Computed values

formula; symmetry; case; method; remark; result; observed
WMo3S7Te; P3m1; -; r2SCAN+D3(BJ); -; direction-averaged hole mass m_h (harmonic mean) 1.193 m_e; -
yttrium nickel boride YNi4B; P6/mmm, hexagonal; +1% biaxial strain parallel to (0001), zero out-of-plane strain; SCAN; -; D(E) averaged from about 0.4 eV below to about 0.4 eV above E_F 0.594 states/eV per atom; -
MgIn2SiO6; R-3, rhombohedral; same cell size and shape as MgY2SiO6; r2SCAN; -; θ_D from the mean sound velocity 592.5 K; -
LaNbCo4 intermetallic; F-43m, cubic; -; RPA@r2SCAN; -; E_form 0.2 eV per atom; -
layered perovskite K2NiF4; -; -; RPA@r2SCAN; not the ground state; E_form -2.7 eV per atom; -
BaPbBr; R-3m; -; vdW-DF3-opt1; -; lowest zone-centre optic mode frequency (negative when imaginary) 52.64 cm⁻¹; -
FePt2Ni intermetallic; P4/mmm, tetragonal; -; PBEsol; -; calculated bandgap energy 0.0 eV; -
YbMn2Pb2 intermetallic; I4/mmm, tetragonal; -; MACE-MPA-0 (machine-learned potential); "not the ground state; without LO-TO splitting"; highest phonon wavenumber at q = 0 (without LO–TO splitting) 178 cm⁻¹; -
Sc2S3; Fddd; -; HSE06; doubtful; average electron effective mass 0.45 m_e; -
U4ReOsAl6 intermetallic; P-3m1, trigonal; +3% uniaxial deformation along [0001]; PBEsol+SOC; -; "D(E) averaged from about 0.4 eV below to about 0.4 eV above E_F 1.730 states/eV per atom; highest spin moment of any atom 1.612 Bohr magnetons; highest atom-resolved orbital moment m_L in absolute value 1.035 Bohr magnetons"; -
SrCuTeO6; P-31m; -; r2SCAN; -; "ρ 4.909 g/cm³; mean nearest-neighbour (NN) spacing 1.993 angstrom; a 5.252 angstrom; lattice constant c 10.62 angstrom"; -
ordered BaMg0.5Cd0.5As2; I-4m2, tetragonal; -; r2SCAN; -; volume 27 Å3/atom; -
Ti2ZnGa intermetallic; P4/mmm, tetragonal; -; PET-OMat-S (machine-learned potential); -; "second-order elastic constant C44 98.43 GPa; Poisson's ratio (Hill) 0.335; polycrystalline longitudinal sound velocity 5.224 km s⁻¹; polycrystalline transverse sound velocity 2.602 km s⁻¹; θ_D from the mean sound velocity 347.7 K"; -
CaZrSiGeO7; P1, triclinic; -0.8% biaxial strain parallel to (001); HSE06; -; "a 4.749 angstrom; b 5.549 angstrom; lattice constant c 5.621 angstrom; ρ 4.038 g/cm³; mean nearest-neighbour (NN) spacing 1.762 angstrom; shortest Ca–X distance (X in the first shell) 2.277 angstrom"; -
Cs2IrBr5; P4/mmm; -; revTPSS; doubtful: it includes the strain energy of another functional's geometry; E_form -1.1 eV per atom; -
KrF2; Fm-3m, cubic; under an applied pressure of 4 GPa; rVV10; doubtful: a missing or small moment may come from starting with too little spin, or none; "D(E) averaged from about 0.2 eV below to about 0.2 eV above E_F 2.830 states/eV per atom; average Fermi velocity 1.033 10⁵ m/s; enthalpy difference with respect to the I4/mmm structure 653.9 meV per atom"; -
Fe2NiAl3; P4/mmm; -; rSCAN; -; "D(E) averaged from about 0.2 eV below to about 0.2 eV above E_F 0.719 states/eV per atom; spin polarization near the Fermi level -65.37 %; highest spin moment of any atom 0.579 Bohr magnetons"; -
alpha-NiMoO4; -; +2.4% biaxial strain parallel to (001), zero out-of-plane strain; r2SCAN; -; magnetic moment per atom 0.3 μB/atom; -
ordered Mg0.25Zn0.75Te; P3m1, trigonal; -; r2SCAN+D4; -; direction-averaged hole mass m_h (harmonic mean) 0.310 m_e; -
C6H6AlIO2; P-1, triclinic; -; RS-DDH; -; calculated direct gap E_g,dir 5.551 eV; -
rubidium manganese fluoride Rb2MnF5; P4/mmm, tetragonal; same cell size and shape as Cs2MnF5; LDA+U; -; highest spin moment of any atom 3.738 Bohr magnetons; unstrained Rb2MnF5 (P4/mmm): ordered moment 3.3 μB (for Mn, neutron powder diffraction)
BeHgZn3Se5; C222; C2 order with 40% unlike pairs; PBEsol; doubtful: it relaxed to a cell whose proportions differ from the given one's by over 8%; ΔE relative to the Imm2 ordered structure (40% unlike pairs) 1.763 meV per atom; -
PbAu2GeO4; I222; -; PBEsol; -; E_form -0.8 eV per atom; -
1T-PdSe2; -; -; LDA; -; "D(E) averaged from about 0.2 eV below to about 0.2 eV above E_F 0.408 states/eV per atom; average Fermi velocity 5.793 10⁵ m/s"; -